Q: What does MACE-MPA-0 (machine-learned potential) give for ordered Ga0.2Al0.8P (space group No. 119)?
A: The lowest optical phonon at the zone centre (negative if imaginary) is 87.71 cm⁻¹.

Q: What does DFT-LDA give for an atomically thin sheet of Sn5ZnO6 (space group No. 6) (1-layer-thick film) (remark: doubtful)?
A: The ionization potential is 5.23 eV.

Q: What does HSE06@PBE give for the (11-20) surface of β-KBiS2 (8.3 Å thin film)?
A: The computed smallest direct gap is 2.756 eV.
In the lab, bulk KBiS2 (alloy, Fm-3m) shows a band gap of 1.23 eV (diffuse reflectance).

Task: estimate the r²SCAN result for AuCu2Sn3 (space group No. 8).
Answer: density of states within about 0.4 eV of the Fermi level 0.344 states/eV per atom

Task: estimate the GGA-PBEsol result for the (100) surface of In5PAs4 (space group I-4) (9.6 Å film).
Answer: electron affinity 4.02 eV

Q: What does DFT-LDA give for a neutral Si vacancy (next to 1 Si and 3 Sn) in SnSi3 (space group P-6m2) (32-atom cell, Si-rich)?
A: The formation energy is 1.31 eV.

Task: estimate the GGA-PBEsol result for a (110) slab of W (around 11 angstroms thick, outermost tungsten swapped out for niobium).
Answer: work function 4.74 eV

Task: estimate the r²SCAN+D3(BJ)-ATM result for the (110) surface of chalcopyrite CuAlSe2 (space group I-42d) (4.0 Å film).
Answer: surface energy 0.50 J/m2

Q: What does GGA-PBE give for neutral Ge on the Mg site in MgGeN2 (space group No. 160) (supercell size: 28 atoms)?
A: The computed widest gap near the Fermi level is 0.364 eV and the computed gap between filled and empty levels is 0.000 eV.
In the lab, MgGeN2 (Pna21) shows a band gap of 4.28 eV (film, optical transmittance).

Q: What does r²SCAN give for ZnCd3Se2STe (space group No. 6)?
A: The formation energy is -0.72 eV/atom.

Task: estimate the GGA-PBE result for a (111) slab of CoSi2 (around 12 angstroms thick, outermost silicon swapped out for tungsten).
Answer: work function 4.25 eV

Q: What does GGA-PBEsol give for Ga at the Al position in MoAlB MAB phase (space group No. 63) (25% Ga doping)?
A: The density of states within about 0.4 eV of the Fermi level is 0.229 states/eV per atom.

Task: estimate the GGA-PBEsol result for neutral As on the W site (6-fold site) in W2As3 (space group No. 12) (arsenic-rich, 30 atoms/cell).
Answer: formation energy 1.92 eV

Task: estimate the HSE result for a sheet of CuInTe2 (space group P-4m2) (2 layers).
Answer: computed band gap 1.28 eV
Experiment gives bulk CuInTe2 (I-42d) a band gap of 1.06 eV.

Task: estimate the GGA-PBE result for the (001) surface of CoGa2 (space group P4/mmm) (11.4 Å film).
Answer: computed band gap 0.00 eV

Q: What does GGA-PBEsol give for a neutral vacant Al site (next to 8 Al and 4 Cu) in Al2Cu (space group No. 63) (supercell size: 36 atoms)?
A: The mean outward shift of the defect site's first shell of neighbours is -0.059 Å and the largest shift of a host atom is 0.204 Å.